First-principles data

TlSrBr2Cl in Cmcm by r2SCAN+rVV10 => bulk modulus B_0 24 GPa
TlY₂Pa₃O₁₂ (011̄1) in P3̄m1, trigonal by r2SCAN => surface energy 1.1 J m-2
GdGaAl₂₂Ge₆O₄₈ in P1, triclinic by r2SCAN => bulk modulus B_0 189 GPa
Mg₃CdSe₄ in I4̄2m, tetragonal by r2SCAN+rVV10 => average volume per atom 27 Å3/atom
Cu₄Be (001) in I4/mmm, tetragonal, slab: large by BEEF-vdW, on RPBE's structures => BEEF-vdW chlorine adsorption energy E_ads -1.08 eV, OH adsorption energy (BEEF-vdW) -0.03 eV, BEEF-vdW adsorption energy difference E_ads(Cl) − E_ads(OH) -1.05 eV
ReIr₂ in Pnma, orthorhombic by r2SCAN => rms electron velocity at the Fermi level 3.95 10⁵ m/s, a-axis plasma energy ħω_p 5.41 eV, Drude plasma frequency for E ∥ b 5.39 eV, c-axis plasma frequency 3.97 eV
V₂B₃ in Cmcm, orthorhombic, no spin by r2SCAN => average volume per atom 8 Å3/atom [lab value: V2B3 (Cmcm): volume = 8.41 Å³/atom (diffraction)]
MoRu3 in P-6m2 by r2SCAN => computed band gap E_g 0.0 eV